Simulation summary

Task: estimate the GW (G₀W₀@PBE) result for ScInN2 in P4/mmm (+3.6% uniaxial strain along [110]).
Answer: calculated direct band gap 0.967 eV

Q: What does r²SCAN+D4 give for LiF in Fm-3m (+0.8% uniaxial strain along [001])?
A: The calculated direct band gap is 10.64 eV.
As measured, unstrained LiF (Fm-3m) has a band gap of 14.0 eV (approximate value).

Task: estimate the DFT (r2SCAN) result for Ge3Si7 in Imm2 (+3% biaxial strain in the (001) plane, other dimensions held).
Answer: calculated direct band gap 0.938 eV

Task: estimate the DFT (PBEsol) result for GaAlAsP in Cm (+3% uniaxial strain along [100]).
Answer: calculated direct band gap 1.290 eV

Task: estimate the DFT (r2SCAN) result for Na4Ag4SeSTe2 in I4mm (+2.4% biaxial strain in the (001) plane).
Answer: calculated direct band gap 0.661 eV

Task: estimate the DFT (PBEsol) result for PbCdF4 in P4/mmm.
Answer: calculated direct band gap 3.409 eV

Q: What does optB88-vdW give for YGe2SbTe5 in P3m1 (on the lattice of ScGe2SbTe5)?
A: The calculated direct band gap is 0.412 eV.

Q: What does hybrid DFT (HSE06) give for In5P4As in R3m (+6.75% shear strain between [0001] and [1-100])?
A: The calculated direct band gap is 0.932 eV.

Task: estimate the HSE06@PBE result for MoSeTe in P-3m1 (-3.6% biaxial strain in the (0001) plane, other dimensions held).
Answer: calculated direct band gap 1.534 eV

Q: What does DFT (r2SCAN) give for IrGa3 in P42/mnm?
A: The calculated direct band gap is 0.180 eV.

Q: What does GW (G₀W₀@PBE) give for Cs2SnPbCl6 in P4/mmm (+2% biaxial strain in the (001) plane)?
A: The calculated direct band gap is 2.142 eV.

Q: What does AM05 give for wurtzite copper(I) iodide?
A: The calculated direct band gap is 1.651 eV.
In experiments on CuI (γ, zincblende, F-43m), the band gap is 3.12 eV (0 K, direct).

Task: estimate the GLLB-SC result for In2AlP3 in I-4m2 (on the lattice of In2AlAs3).
Answer: calculated direct band gap 1.318 eV

Task: estimate the HSE06@PBE result for a sheet of BiSbTe3 (-1.5% biaxial strain in its plane).
Answer: calculated direct band gap 1.389 eV

Task: estimate the DFT (r2SCAN) result for lanthanum lutetium oxide in P3m1 (+1% uniaxial strain along [0001]).
Answer: calculated direct band gap 4.852 eV
In experiments on unstrained LaLuO3 (perovskite, Pnma), the optical gap is 5.6 eV.

Q: What does hybrid DFT (HSE06) give for Sn2S3Se in Pm?
A: The calculated direct band gap is 1.839 eV.

Q: What does rSCAN give for barium aluminum tantalate in P4/mmm?
A: The calculated direct band gap is 1.677 eV.

Q: What does rev-vdW-DF2 give for CdZnSe2 in R3m?
A: The calculated direct band gap is 0.468 eV.
When CdZnSe2 (alloy, F-43m) is measured, the band gap is 2.1 eV (experimental value quoted from Adachi's 2009 compilation).

Q: What does DFT (PBEsol) give for CuPt-ordered In2PAs in R3m (+2% biaxial strain in the (0001) plane, other dimensions held) (remark: doubtful: the gap is so narrow that the bands may be crossed or inverted)?
A: The calculated direct band gap is 0.035 eV.

Q: What does GW (G₀W₀@LDA) give for wurtzite CuCl in P63mc (-1% biaxial strain in the (0001) plane)?
A: The calculated direct band gap is 1.575 eV.
When unstrained CuCl (F-43m) is measured, the band gap is 3.4 eV (direct).

Task: estimate the DFT (PBE) result for Tl2SnSe3 in P-1 (on the lattice of K2SnSe3).
Answer: calculated direct band gap 1.134 eV
Experimentally, unstrained Tl2SnSe3 (Pnma) has a band gap of 1.3 eV.

Q: What does DFT (PBEsol) give for aluminum chloride in C2/m (-1.5% biaxial strain in the (001) plane)?
A: The calculated direct band gap is 5.114 eV.

Task: estimate the DFT (PBEsol) result for GeSi3O8 in P-4 (+2% uniaxial strain along [100]).
Answer: calculated direct band gap 5.115 eV

Q: What does GW (G₀W₀@PBEsol) give for 3C-silicon carbide in F-43m (+1.5% uniaxial strain along [110], other dimensions held)?
A: The calculated direct band gap is 5.419 eV.
Measurements on unstrained SiC (3C, F-43m) find a smallest direct gap of 5.8 eV (X5v-X1c critical point transition, assigned with band calculation, reflectivity).